DFT results

| compound | symmetry | system | functional | remark | calculated band-gap energy [eV] | measured |
|---|---|---|---|---|---|---|
| hexagonal Cs$_2$K$_2$PdPt | P$\bar{6}$m2 | - | r²SCAN | - | 1.27 | - |
| cubic CsK$_2$YF$_6$ | F$\bar{4}$3m | - | HSE06 | - | 8.28 | - |
| Ca2Fe3O8 | P1 | - | r2SCAN+U | - | 0.59 | - |
| orthorhombic PbBiO$_2$Cl | Cmmm | - | r2SCAN+rVV10 | - | 2.39 | PbBiO2Cl (alloy, I4/mmm): band gap 2.55 eV (optical absorption edge) |
| Cr4NiAs5 | C2 | - | r²SCAN | - | 0.00 | - |
| orthorhombic LaRhPtSi | Cmcm | - | r²SCAN | - | 0.00 | - |
| Ruddlesden–Popper Rb$_2$La$_2$Ti$_3$O$_{10}$ | - | - | HSE06 | - | 3.51 | - |
| CsTe | Immm | - | HSE06 | - | 1.84 | - |
| orthorhombic K$_2$NaInP$_2$ | Ibam | - | HSE06 | - | 1.81 | - |
| tetragonal CaTi$_4$O$_9$ | P4/m | - | r²SCAN | - | 0.90 | - |
| cubic Cs$_2$RbSbBr$_6$ | Fm$\bar{3}$m | - | HSEsol | - | 3.51 | - |
| Na3CuC4 | I-4m2 | - | DD-r2SCANH with spin-orbit coupling | - | 4.05 | - |
| hexagonal Na$_5$MgSiAs | P$\bar{6}$m2 | - | PBE | - | 0.00 | - |
| K2LiScH6 | Fm-3m | - | PBE | - | 2.61 | - |
| monoclinic Na$_2$CoGeO$_4$ | Pc | - | PBE | - | 0.54 | - |
| monoclinic Na$_2$VO$_2$ | C2/m | - | r²SCAN | - | 0.00 | - |
| tetragonal K$_3$Os$_2$Ta$_2$O$_{13}$ | I4/mmm | - | r²SCAN | - | 0.00 | - |
| BaGaH4 | C2/m | - | HSE06 | - | 3.32 | - |
| Ac3GaO6 | P21/c | - | HSE06 | - | 5.05 | - |
| tetragonal Ce$_2$HfO$_6$ | I4/mmm | - | HSE06 | - | 3.53 | - |
| Ac3SbSe3 | R3c | - | HSE06 | - | 1.31 | - |
| Sc6NiSi3 | Cmcm | no spin | PBE | - | 0.00 | - |
| monoclinic TlHg$_3$O$_2$F$_3$ | Cm | - | PBE | - | 1.66 | - |
| rhombohedral Ba$_7$Ga$_2$Sb$_6$ | R3 | - | r²SCAN | - | 1.06 | - |
| monoclinic Mo$_2$As$_3$ | C2/m | - | r²SCAN | - | 0.00 | - |
| monoclinic tantalum oxytriiodide | C2/m | - | DD-r2SCANH with spin-orbit coupling | - | 2.10 | - |
| tetragonal Cs$_2$Hg$_3$Te$_4$ | P4$_2$/mbc | - | r2SCAN+rVV10 | - | 1.50 | - |
| orthorhombic IrPSe | Pca2$_1$ | - | evGW0 | - | 1.82 | - |
| tetragonal Sm$_2$MgO$_2$Se$_2$ | P4$_2$/nmc | - | PBE | 4f levels left out | 2.49 | - |
| tetragonal rubidium hexafluoroniobate | P4$_2$/mcm | - | r²SCAN | - | 6.18 | - |
| Pt5GaP | P4/mmm | - | HSE06 | - | 0.00 | - |
| Hg3S2I2 | R-3m | - | HSE06 | - | 2.81 | Hg3S2I2 (phase not stated): band gap 2.25 eV |